Computed values

## C6Y (R-3m, rhombohedral)
r2SCAN+SOC results
atomic volume: 10.2 Å3/atom

## Ca4GeS5 (I4), at 2 GPa
PBEsol results
atomic volume: 21.3 Å3/atom

## K2TeO4 (potassium tellurate) (I4/mmm, tetragonal)
LDA results
atomic volume: 14.4 Å3/atom
measured: K2TeO4 (Pnma): volume = 18.52 Å³/atom (diffraction)

## AgCu4Ti (F-43m, cubic), [001]–[110] shear strain: +1.5%
r²SCAN results
mean nearest-neighbour distance: 2.534 Å
shortest Ti nearest-neighbour distance: 2.806 Å
distance from titanium to the furthest atom in its first coordination sphere: 2.968 Å